DFT results

According to DFT-PBE, cubic Cl₆Cs₂InTl (No. 225) (1:1 superlattice) has a volume of 35.7 Å³ per atom.
According to DFT-PBEsol, monoclinic Al₂GaInN₄ (No. 6) (2:2 superlattice) has a volume of 11.8 Å³ per atom.
According to MACE-MPA-0 (machine-learned potential), NaLiSb2Se4 (Pmm2) (1 + 1 superlattice) has a volume of 25.5 Å³ per atom.
According to DFT-PBE, GeSiO4 (P21) has a volume of 15.0 Å³ per atom.
According to PET-OMat-S (machine-learned potential), hexagonal ordered Zr₀.₅Ti₀.₅N (No. 187) (3:3 superlattice) has a volume of 10.9 Å³ per atom.
At the PET-MAD-S 1.6 (machine-learned potential) level, orthorhombic AlAs₂Bi₂GaIn₂ (No. 25) (2:2 superlattice) shows a volume of 30.1 Å³ per atom.
At the DFT (r2SCAN) level, CsCl-type CuPd (1:1 superlattice) shows a volume of 13.3 Å³ per atom. When CuPd (Pm-3m) is measured, the volume is 13.34 Å³/atom (diffraction).
At the PET-MAD-S 1.6+D3(BJ) (machine-learned potential) level, trigonal MoS₂Se₂W (No. 156) shows a volume of 19.2 Å³ per atom.
According to DFT-PBEsol, rhombohedral KLiNb₂O₆ (No. 146) has a volume of 12.4 Å³ per atom.
According to PET-MAD-S 1.6 (machine-learned potential), trigonal C₂Ge₂NbSiSn₂ (No. 156) (1:1 superlattice) has a volume of 19.0 Å³ per atom.
According to DFT (r2SCAN), trigonal LiNaSeTe (No. 156) (4:4 superlattice) has a volume of 25.8 Å³ per atom.
According to DFT-PBEsol, ferroelectric LiTaO3 (R3c) has a volume of 10.4 Å³ per atom. Measurements on it find a volume of 10.57 Å³/atom (293 K, diffraction).